Calculated properties

Compound  Symmetry  Case  Method  Remark  Result  experimental value
Ag1 Mg1 Zn2 (100) surface  I-4m2, no. 119  6.1 Å thin film  r2SCAN  -  density of states within about 0.2 eV of the Fermi level 0.373 states/eV per atom  -
Ag1 Al1 Cu2  P4mm, no. 99  neutral Ag on the Cu site (8-fold site), supercell of 32 atoms  r2SCAN  -  mean outward shift of the defect site's first shell of neighbours 0.088 Å; largest shift of a host atom 0.118 Å  -
K2As3  Fmmm  Ba substituting for K (8-fold site), 1 in 12  vdW-DF-cx  -  calculated widest gap near the Fermi level 0.213 eV; calculated gap between filled and empty levels 0.000 eV  -
Co1 Sc1 Zn1 Zr1  F-43m, no. 216  -  HSE06  -  bulk modulus 122 GPa  -
Cu3Au-type PtCu3  -  Si-on-Pt substitution, site fraction 1/8  HSE06  doubtful: it includes the strain energy of another functional's geometry  substitution energy 0.2 eV  -
Ag2 Ga1 Sn1 Sr1 (010) surface  Imm2, no. 44  9.0 Å thin film  PBEsol  -  surface energy 0.9 J/m²  -
Cd2 Hg2 S2 Se3 Zn1  Cm, no. 8  -  HSE06  -  formation energy -0.6 eV per atom  -
C3 Ge1 Si3 Sn1  Amm2, no. 38  -  PBEsol  -  volume 14 Å³ per atom  -
C7 Nb2 Ta3 V2  R3m, no. 160  -  TM  doubtful: it includes the strain energy of another functional's geometry  formation energy -0.6 eV per atom  -
Co2 Ni1 Si5 V1 (11-20) surface  P3m1, no. 156  7.5 Å thin film  BEEF-vdW  doubtful: it includes the strain energy of another functional's geometry  surface energy 1.9 J/m²  -
GaAl2As3  Cmc21  neutral Ga vacancy, 72-atom cell, from the pure elements  BEEF-vdW  doubtful: it includes the strain energy of another functional's geometry  formation energy 3.3 eV  -
Cu2CrS4  -  Fe substituting for Cu in a sheet, 1 in 8  r2SCAN  doubtful  lattice constant a 5.260 Å; height between the outermost atoms 2.567 Å; mean distance from the doped site to its 4 nearest neighbours 2.234 Å; change in area per atom 0.677 %  -
Cu2O  Pn-3m  Cr substituting for Cu, 1 in 16  evGW0@r2SCAN  -  calculated widest gap near the Fermi level 0.426 eV; calculated gap between filled and empty levels 0.426 eV  undoped Cu2O (cuprite, cubic Pn-3m): optical gap 2.0 eV (single crystal, 300 K, Cu K-edge RIXS)
C1 N2 V1 W2 (11-20) surface  P-6m2, no. 187  7.1 Å thin film  r2SCAN  -  surface energy 3.3 J/m²  -
K2MnCl4Br2  I4/mmm  -  PBEsol  -  largest spin moment on one atom 2.820 μB  -
B2 C1 Rh2 Th1 (100) surface  I4/mmm, no. 139  5.8 Å thin film  HSE06  -  calculated band gap 0.0 eV  -